DFT results

tetragonal GaBP2 (P-4m2, #115), neutral H interstitial (H_i), vs. pure elements, 32 atoms/cell
functional: r2SCAN meta-GGA
ΔE_f: 1.33 eV

monoclinic CdZn3Se4 (Cm, #8), neutral Zn vacancy (V_Zn) (site 1 of 3), 32-atom simulation cell
functional: r2SCAN+D4
computed largest eigenvalue gap in the neighborhood of the Fermi level: 1.663 eV
computed E_LUMO − E_HOMO: 0.000 eV
experiment: CdZn3Se4 (alloy, F-43m): band gap 2.46 eV (film, 15 K, photoluminescence)

SrPdSb (P63/mmc), (11-20) surface, 4.5 Å film
functional: BEEF-vdW
remark: doubtful: it includes the strain energy of another functional's geometry
surface formation energy: 0.74 J/m^2

rhombohedral strontium digermanide (R-3m, #166), (11-20) facet, 8.2-Å-thick slab
functional: LAK
E_vac − E_VBM: 3.27 eV

monoclinic Ti2Ru5Al3 (P2/m, #10)
functional: HSE06 hybrid DFT
mean density of states in a window of roughly ±0.2 eV centred on E_F: 0.321 states/eV per atom

cubic Nb4Mn4Ru4Al3Ga (P-43m, #215)
functional: DFT (PBEsol)
E_f: -0.38 eV per atom

monoclinic Sr4CrFeO6 (C2/m, #12)
functional: r2SCAN meta-GGA
remark: not the ground state; doubtful: the cell and its end members may not have kept one structure
excess enthalpy over a mechanical mixture of Immm Sr2FeO3 and Immm Sr2CrO3: 17.55 meV/atom

HgCdSTe (R3m), N substituting for S, 1 in 7
functional: r2SCAN meta-GGA
lattice parameter along the a axis: 4.344 Å
length of lattice vector c: 21.68 Å
doped-site bond distance d_avg, averaged over the 4 nearest neighbours: 2.205 Å
change in average atomic volume: -3.322 %

Sc6Al2CN (Fm-3m), neutral Sc-on-Al antisite, 40-atom cell
functional: DFT-LDA
mean density of states in a window of roughly ±0.4 eV centred on E_F: 0.590 states/eV per atom

CsCdAs (P4/nmm), (100) surface, 6.9 Å film
functional: HISS
remark: doubtful: it includes the strain energy of another functional's geometry
surface formation energy: 0.38 J/m^2

orthorhombic Mg2Ir3Zn3 (Amm2, #38), neutral N interstitial (N_i), vs. pure elements, 24 atoms/cell
functional: DFT (PBEsol)
ΔE_f: 0.68 eV

tetragonal LaRhGa (P4/nmm, #129)
functional: r2SCAN meta-GGA
mean density of states in a window of roughly ±0.4 eV centred on E_F: 0.677 states/eV per atom

monoclinic CaNbSi2O7 (C2, #5), neutral native O interstitial (O_i), 33-atom simulation cell
functional: r2SCAN meta-GGA
mean density of states in a window of roughly ±0.4 eV centred on E_F: 0.389 states/eV per atom

orthorhombic SRO (C2221, #20), neutral Sr vacancy (V_Sr) (5-fold site), vs. pure elements, 40 atoms/cell
functional: HSE06 hybrid DFT
remark: doubtful: it includes the strain energy of another functional's geometry
ΔE_f: 6.78 eV

rhombohedral Sr2Ca2MgIn3 (R3m, #160)
functional: DFT-LDA
remark: doubtful: it includes the strain energy of another functional's geometry
excess enthalpy over a mechanical mixture of R-3m Sr4MgIn3 and R-3m Ca4MgIn3: 8.152 meV/atom

LaCu3Ge2 (P63/mmc), (10-10) surface, 10.6 Å film
functional: HSE12
remark: doubtful: it includes the strain energy of another functional's geometry
surface formation energy: 1.42 J/m^2

trigonal mercuric oxide (P3221, #154), As on the O site (As_O), 1 in every 12 substituted
functional: DD-RSH-CAM
computed largest eigenvalue gap in the neighborhood of the Fermi level: 1.698 eV
computed E_LUMO − E_HOMO: 1.698 eV
net magnetic moment of the simulation cell (spin only): 1 Bohr magnetons
max. atomic spin moment m_s: 0.331 Bohr magnetons
experiment: undoped HgO (Pnma): band gap 1.9 eV (powder)

rhombohedral Al2PSb (R3m, #160), (11-20) facet, 10.3-Å-thick slab
functional: BEEF-vdW
CBM depth below vacuum: 4.55 eV

PdSe (P42/mmc), (101) surface, 6.3 Å film
functional: v2-sregTM
E_vac − E_VBM: 5.23 eV

gamma-nickel orthosilicate, Mg on the Ni site (Mg_Ni), 1 in every 8 substituted
functional: DFT (PBEsol)
substitution energy E_sub: -4.70 eV

tetragonal RhPd4Zn5 (P4/mmm, #123), (101) facet, 11.9-Å-thick slab
functional: BEEF-vdW
remark: doubtful: it includes the strain energy of another functional's geometry
surface formation energy: 1.54 J/m^2

tetragonal RhPd2Cu9 (P4/mmm, #123), neutral Cu vacancy (V_Cu) (site 3 of 4), 48-atom simulation cell
functional: vdW-DF2
mean density of states in a window of roughly ±0.4 eV centred on E_F: 0.555 states/eV per atom

tetragonal CaMgYZn (P4mm, #99), (110) facet, 12.6-Å-thick slab
functional: HSE12s
remark: doubtful: it includes the strain energy of another functional's geometry
surface formation energy: 0.81 J/m^2

orthorhombic Ti5W (Cmmm, #65)
functional: DFT-LDA
cell volume per atom: 15.8 Å3/atom